Calculated properties

Q: What does r2SCAN+rVV10 give for Mn5O8 (space group C2/m)?
A: The mean free path above which phonons carry half of the heat at 300 K (Boltzmann transport, r²SCAN) is 50.7 nm and the relative weight of four-phonon processes in the scattering of heat-conducting phonons at 300 K (r2SCAN Boltzmann transport) is 5.0 %.

Measurements on ZrSiO4 (I41/amd) find a highest zone-centre phonon of 1008 cm⁻¹ (zircon, tetragonal, Raman spectroscopy).
Task: estimate the HSE06 hybrid DFT result for ZrSiO₄ (space group #141) (remark: without LO-TO splitting).
Answer: highest phonon wavenumber at q = 0 (without LO–TO splitting) 1018 1/cm

Q: What does HSE06 hybrid DFT give for perovskite RbUO₃?
A: The theoretical E_g (direct) is 3.75 eV.

Task: estimate the r2SCAN+rVV10 result for Pb3CdSe4 (space group Pm-3m).
Answer: net spin moment 0.0 μB/atom